DFT results

InNO4 (P2/c), start: r²SCAN by G0W0 from r²SCAN -> least direct gap by G0W0 from r2SCAN 5.02 eV, excess of the least direct gap over the band gap by G0W0 from r2SCAN 0.08 eV
BeHgTe2 (I-42d), start: r²SCAN by G0W0 from r²SCAN -> least direct gap by G0W0 from r2SCAN 2.14 eV, excess of the least direct gap over the band gap by G0W0 from r2SCAN 0.00 eV
Se8S (C2), start: r²SCAN by G0W0 from r²SCAN -> least direct gap by G0W0 from r2SCAN 1.95 eV, excess of the least direct gap over the band gap by G0W0 from r2SCAN 0.15 eV
GeO6TiW (Cc), start: r²SCAN by G0W0 from r²SCAN -> least direct gap by G0W0 from r2SCAN 2.56 eV, excess of the least direct gap over the band gap by G0W0 from r2SCAN 0.02 eV
RbInTe2 (I4/mcm) by G0W0 from r²SCAN -> least direct gap by G0W0 from r2SCAN 2.64 eV, excess of the least direct gap over the band gap by G0W0 from r2SCAN 0.30 eV
K2P2Pd (Cmcm), start: r²SCAN by G0W0 from r²SCAN -> least direct gap by G0W0 from r2SCAN 1.72 eV, excess of the least direct gap over the band gap by G0W0 from r2SCAN 0.06 eV
wurtzite GaN (P63mc) by G0W0 from r²SCAN -> least direct gap by G0W0 from r2SCAN 3.50 eV, excess of the least direct gap over the band gap by G0W0 from r2SCAN 0.00 eV; vs experiment: band gap 3.39 eV (bulk)
As2Zn (Pna21), start: r²SCAN by G0W0 from r²SCAN -> least direct gap by G0W0 from r2SCAN 1.96 eV, excess of the least direct gap over the band gap by G0W0 from r2SCAN 0.18 eV; vs experiment: As2Zn (P21/c): band gap 0.9 eV (298 K)
AsGaGeSe (P63mc), start: r²SCAN by G0W0 from r²SCAN -> least direct gap by G0W0 from r2SCAN 1.69 eV, excess of the least direct gap over the band gap by G0W0 from r2SCAN 0.31 eV
Nb3O6Sc (P6322), start: r²SCAN by G0W0 from r²SCAN -> least direct gap by G0W0 from r2SCAN 2.04 eV, excess of the least direct gap over the band gap by G0W0 from r2SCAN 0.00 eV
NiO4Sr3 (I4/mmm), start: r²SCAN by G0W0 from r²SCAN -> least direct gap by G0W0 from r2SCAN 3.61 eV, excess of the least direct gap over the band gap by G0W0 from r2SCAN 0.13 eV
Ti2PoO6 (Pbcn), start: r²SCAN by G0W0 from r²SCAN -> least direct gap by G0W0 from r2SCAN 4.19 eV, excess of the least direct gap over the band gap by G0W0 from r2SCAN 0.15 eV
GeS (Cmcm), start: r²SCAN by G0W0 from r²SCAN -> least direct gap by G0W0 from r2SCAN 1.29 eV, excess of the least direct gap over the band gap by G0W0 from r2SCAN 0.21 eV; vs experiment: GeS (Pnma): smallest direct gap 1.59 eV (single crystal, 295 K, photoreflectance)
Al5CsMg6Te14 (P1) by G0W0 from r²SCAN -> least direct gap by G0W0 from r2SCAN 3.66 eV, excess of the least direct gap over the band gap by G0W0 from r2SCAN 0.04 eV
Mg4Al2Te7 (C2), start: r²SCAN by G0W0 from r²SCAN -> least direct gap by G0W0 from r2SCAN 3.59 eV, excess of the least direct gap over the band gap by G0W0 from r2SCAN 0.00 eV
Cl6In2Si (Fm-3m), start: r²SCAN by G0W0 from r²SCAN -> least direct gap by G0W0 from r2SCAN 5.05 eV, excess of the least direct gap over the band gap by G0W0 from r2SCAN 0.85 eV
InS (R3m), start: r²SCAN by G0W0 from r²SCAN -> least direct gap by G0W0 from r2SCAN 1.99 eV, excess of the least direct gap over the band gap by G0W0 from r2SCAN 0.00 eV; vs experiment: InS (Pnnm): smallest direct gap 2.44 eV (single crystal, 300 K, optical measurements)
ordered inverse spinel Ga2MgO4 (P4122) by G0W0 from r²SCAN -> least direct gap by G0W0 from r2SCAN 5.83 eV, excess of the least direct gap over the band gap by G0W0 from r2SCAN 0.17 eV
ordered Cs0.5Li0.5BeI2Cl (P1) by G0W0 from r²SCAN -> least direct gap by G0W0 from r2SCAN 6.90 eV, excess of the least direct gap over the band gap by G0W0 from r2SCAN 0.17 eV
CsLiS (P4/nmm) by G0W0 from r²SCAN -> least direct gap by G0W0 from r2SCAN 4.49 eV, excess of the least direct gap over the band gap by G0W0 from r2SCAN 0.00 eV
InPS2Se2 (P1), start: r²SCAN by G0W0 from r²SCAN -> least direct gap by G0W0 from r2SCAN 3.49 eV, excess of the least direct gap over the band gap by G0W0 from r2SCAN 0.18 eV
Cs3GaO3 (P21/c), start: r²SCAN by G0W0 from r²SCAN -> least direct gap by G0W0 from r2SCAN 4.70 eV, excess of the least direct gap over the band gap by G0W0 from r2SCAN 0.00 eV
BP (R3m), start: r²SCAN by G0W0 from r²SCAN -> least direct gap by G0W0 from r2SCAN 4.03 eV, excess of the least direct gap over the band gap by G0W0 from r2SCAN 1.88 eV; vs experiment: BP (F-43m): smallest direct gap 4.25 eV (film, photo- and electroreflectance)
rhombohedral perovskite CsGeI3, start: r²SCAN by G0W0 from r²SCAN -> least direct gap by G0W0 from r2SCAN 1.45 eV, excess of the least direct gap over the band gap by G0W0 from r2SCAN 0.00 eV; vs experiment: band gap 1.63 eV
AlBS3 (Cc) by G0W0 from r²SCAN -> least direct gap by G0W0 from r2SCAN 3.66 eV, excess of the least direct gap over the band gap by G0W0 from r2SCAN 0.01 eV
BeGeN2 (P-4m2), start: r²SCAN by G0W0 from r²SCAN -> least direct gap by G0W0 from r2SCAN 4.92 eV, excess of the least direct gap over the band gap by G0W0 from r2SCAN 0.00 eV; vs experiment: BeGeN2 (Pmc21): band gap 4.9 eV (powder, diffuse reflectance)
ordered MgTe0.5Se0.5 (P63/mmc), start: r²SCAN by G0W0 from r²SCAN -> least direct gap by G0W0 from r2SCAN 2.87 eV, excess of the least direct gap over the band gap by G0W0 from r2SCAN 0.59 eV
ordered Mg0.5Zn0.5SiP2 (P2221), start: r²SCAN by G0W0 from r²SCAN -> least direct gap by G0W0 from r2SCAN 2.20 eV, excess of the least direct gap over the band gap by G0W0 from r2SCAN 0.00 eV
Li2MgSe2 (P-3m1), start: r²SCAN by G0W0 from r²SCAN -> least direct gap by G0W0 from r2SCAN 4.67 eV, excess of the least direct gap over the band gap by G0W0 from r2SCAN 0.00 eV
spinel CdIn2S4, start: r²SCAN by G0W0 from r²SCAN -> least direct gap by G0W0 from r2SCAN 2.51 eV, excess of the least direct gap over the band gap by G0W0 from r2SCAN 0.14 eV; vs experiment: smallest direct gap 2.62 eV (300 K, absorption)
TlGeS (P-3m1), start: r²SCAN by G0W0 from r²SCAN -> least direct gap by G0W0 from r2SCAN 0.69 eV, excess of the least direct gap over the band gap by G0W0 from r2SCAN 0.00 eV
F2NbO2Tl (Pc), start: r²SCAN by G0W0 from r²SCAN -> least direct gap by G0W0 from r2SCAN 4.70 eV, excess of the least direct gap over the band gap by G0W0 from r2SCAN 0.00 eV